ZnCuIrFe (F-43m)
functional: PBEsol+SOC
remark: doubtful: the average over energy may be far from the value at the Fermi level itself, and can even change the other way
density of states within about 0.2 eV of the Fermi level: 0.729 states/eV per atom

VAu5Ag2 (I4/mmm)
functional: GGA-PBEsol
longitudinal speed of sound in a polycrystal: 3.637 km/s
transverse speed of sound in a polycrystal: 1.590 km/s
elastic Debye temperature: 209.6 K

HgFeCd2Te4 (Pmm2), uniaxial strain ∥ [010]: +2.25%, transverse dimensions constant
functional: HISS
largest spin moment on one atom: 3.704 μB
energy relative to the unstrained cell: 3.674 meV/atom
uniaxial stress, positive in tension: 1.537 GPa

Ba3As2Si2 (Immm)
functional: r²SCAN
density of states within about 0.2 eV of the Fermi level: 0.507 states/eV per atom

AlCuZr (P-62m)
functional: r²SCAN
density of states within about 0.2 eV of the Fermi level: 0.369 states/eV per atom
shear modulus (Hill average): 77.63 GPa
Young's modulus (Hill average): 194.9 GPa
elastic constant C11: 220.5 GPa
elastic constant C12: 78.77 GPa
elastic constant C13: 100.7 GPa

Sn4Ge5Si5 (R3m)
functional: r²SCAN
lattice constant a: 4.142 Å
lattice constant c: 71.02 Å
density: 4.619 g/cm³
mean distance to the nearest neighbour: 2.494 Å
shortest distance from Ge to its first shell of neighbours: 2.399 Å
longest distance from Ge to its first shell of neighbours: 2.647 Å

tetracobalt nitride (Co4N) (Pm-3m), at 8 GPa
functional: vdW-DF2
reflectance at 589 nm: 56.65 %
refractive index at 589 nm: 2.578
extinction coefficient at 589 nm: 3.314
refractive index at 193 nm: 0.937
extinction coefficient at 193 nm: 1.989

CrIrLu2O8 (Cmmm)
functional: vdW-DF-cx
density of states within about 0.4 eV of the Fermi level: 0.467 states/eV per atom
spin polarisation near the Fermi level: 21.73 %
largest spin moment on one atom: 1.361 μB

PtTa2S2Se4 (P3m1), on the lattice of HfTa2S2Se4
functional: r²SCAN+rVV10
density of states within about 0.2 eV of the Fermi level: 0.723 states/eV per atom

BaCdBiCl (P4/nmm)
functional: SevenNet-l3i5 (machine-learned potential)
energy of formation: -1.28 eV per atom

Pt2Co3Nb3 (Pmm2)
functional: r²SCAN
density of states within about 0.2 eV of the Fermi level: 0.789 states/eV per atom
spin polarisation near the Fermi level: -3.29 %
largest spin moment on one atom: 2.012 μB

CuPtO2 (P2/m)
functional: r²SCAN
density: 10.07 g/cm³
mean distance to the nearest neighbour: 1.968 Å
lattice constant a: 5.677 Å
lattice constant b: 3.136 Å
lattice constant c: 5.922 Å
β of the conventional cell: 114.7 °

Sn3Pd2Cu6Sb (Pmm2)
functional: r²SCAN
density of states within about 0.4 eV of the Fermi level: 0.382 states/eV per atom

Al4P3As (R3m), same cell size and shape as Ga4P3As
functional: GW (G0W0@r²SCAN)
calculated smallest direct gap: 3.117 eV

Pb4SSe3 (P4/mmm)
functional: PET-OMAD-S (machine-learned potential)
energy of formation: -0.53 eV per atom

calcium fluorosilicate (CaSiF6) (R-3)
functional: GGA-PBEsol
remark: without LO-TO splitting
top optical phonon: 706 cm⁻¹

SrAgAuSiTe3Se (P1)
functional: WC
mean electron mass: 0.48 electron masses

NbTiVS6 (Cm)
functional: TM
density of states within about 0.2 eV of the Fermi level: 0.387 states/eV per atom
spin polarisation near the Fermi level: 6.12 %
largest spin moment on one atom: 1.063 μB

GaIn2TeSe2 (Cm), -3% [100] uniaxial strain
functional: HSE06+D3
calculated band gap: 1.34 eV

Bi2LuY (P4/mmm)
functional: PET-OMat-S (machine-learned potential)
lowest optical phonon at the zone centre (negative if imaginary): 39.71 cm⁻¹

Ag2AsOF5 (Imm2), -2% biaxial strain in the (001) plane
functional: HSE
calculated smallest direct gap: 3.321 eV
median energy of the optical transitions: 13.11 eV
energy relative to the unstrained cell: 3.019 meV/atom
mean in-plane stress, positive in tension: -1.170 GPa

Ga2PdCo2IrMn2 (P-4m2)
functional: optB86b-vdW
remark: doubtful: it includes the strain energy of another functional's geometry
energy of formation: -0.28 eV per atom

1T-ZrSe2 (P-3m1)
functional: DFT-LDA
shear modulus (Hill average): 25.99 GPa
Young's modulus (Hill average): 62.95 GPa
elastic constant C11: 117.2 GPa
elastic constant C12: 23.54 GPa
elastic constant C13: 9.45 GPa
elastic constant C33: 45.42 GPa

cerium monosilicide (CeSi) (Pnma), +1.6% [010] uniaxial strain
functional: GGA-PBEsol
net moment: 0.27 μB per atom
lab value: unstrained CeSi (orthorhombic FeB-type, Pnma): saturation moment per atom 0.875 μB (single crystal)

InAg7 (Fm-3m)
functional: rVV10
density of states within about 0.2 eV of the Fermi level: 0.205 states/eV per atom

antiperovskite Co3FeN, +2.4% [110] uniaxial strain
functional: SCAN
density of states within about 0.2 eV of the Fermi level: 0.593 states/eV per atom
spin polarisation near the Fermi level: -74.20 %
largest spin moment on one atom: 3.227 μB

ZnCdTe2 (R3m), -1% (0001) biaxial strain
functional: GGA-PBEsol
volume: 30.4 Å³ per atom

MgHg5S3Se3 (P3m1)
functional: r²SCAN
energy of formation: -0.42 eV per atom

TiCu2O4 (Fd-3m)
functional: GGA-PBEsol
net moment: 0.29 μB per atom

Ir4Mn (C2/m), at 2 GPa
functional: PET-OMat-S (machine-learned potential)
volume: 14.0 Å³ per atom

Ta2AlLuO8 (P2)
functional: GGA-PBEsol
energy of formation: -3.12 eV per atom

CaOF (C2/m)
functional: AM05
volume: 13.0 Å³ per atom